Simulation summary

We ran PBEsol on the neutral point defect Sb_As in In₃AsSb₂ (P3m1, trigonal) (24-atom cell) and found that its mean outward shift of the defect site's first shell of neighbours is 0.120 Å and its largest shift of a host atom is 0.165 Å.
When AlFe₃Co₂Ni₂ (I4mm, tetragonal) is calculated with EAM (force field), the volume is 12 Å³/atom.
We ran PBEsol+D3(BJ) on the (010) surface of Zn₃S₂Se (Imm2, orthorhombic) (11.6 Å film) and found that its ionization potential is 5.9 eV.
When the (001) surface of Fe4B3 (C2/c) (7.5 Å film) is calculated with PBE, the density of states within about 0.2 eV of the Fermi level is 0.712 states/eV per atom, the spin polarisation near the Fermi level is -39.39 % and the largest spin moment on one atom is 2.302 μB.
We ran PBE+D3(BJ) on a two-dimensional crystal of NbWS₄ (Cm, monoclinic) (1 layer) and found that its mean distance to the nearest neighbour is 2.423 Å, its height between the outermost atoms is 3.149 Å, its lattice constant a is 3.246 Å and its lattice constant b is 5.636 Å.
When PbGeAs₂ (Cm, monoclinic) is calculated with PBE+D3(BJ), the lattice constant a is 15.47 Å, the lattice constant b is 4.055 Å, the lattice constant c is 9.721 Å, the density is 7.059 g/cm³, the mean distance to the nearest neighbour is 2.599 Å and the β of the conventional cell is 96.02 °.
When a two-dimensional crystal of GeBiSbTe₄ (Pm, monoclinic) (1 layer) is calculated with HSE06@PBE (remark: doubtful), the ionization potential is 5.4 eV.
When the (0001) surface of D019 Zr₃Al (5.0 Å film) is calculated with WC (remark: doubtful: it includes the strain energy of another functional's geometry), the surface energy is 1.8 J/m2.
We ran PET-MAD-S 1.6 (machine-learned potential) on cubic zirconium mononitride and found that its volume is 12 Å³/atom. When it is measured, the volume is 11.99 Å³/atom (diffraction).
We ran vdW-DF-cx on a two-dimensional crystal of TiMoTe₄ (Pmn2₁, orthorhombic) (1 layer) (remark: doubtful) and found that its work function is 5.0 eV.
When the point defect Cd_In (site 1 of 5) in In₅Sb₄Bi (Cm, monoclinic) (1 in 15) is calculated with PBEsol, the lattice constant a is 8.039 Å, the lattice constant b is 4.644 Å, the lattice constant c is 19.06 Å, the mean distance from the doped site to its 4 nearest neighbours is 2.791 Å and the change in volume per atom is -0.600 %.
We ran r2SCAN+rVV10 on a two-dimensional crystal of 3R-tungsten disulphide (R3m, rhombohedral) (2 layers) (remark: doubtful) and found that its ionization potential is 5.4 eV. When WS2 (R3m) is measured, the ionisation energy is 5.74 eV (film, 1 layer).
We ran r2SCAN on the (10-10) surface of anti-CdI2-type Ti2O (P-3m1) (12.9 Å film) and found that its surface energy is 3.0 J/m2.
When CrMo₃C₂N₂ (P-6m2, hexagonal) is calculated with LDA, the density of states within about 0.2 eV of the Fermi level is 0.354 states/eV per atom.
When TiNbSi4 (F222) is calculated with PBE, the lattice constant a is 4.818 Å, the lattice constant b is 8.331 Å and the lattice constant c is 8.638 Å.
When the (10-10) surface of wurtzite magnesium telluride (7.9 Å film) is calculated with HSE06@PBE, the ionization potential is 6.4 eV.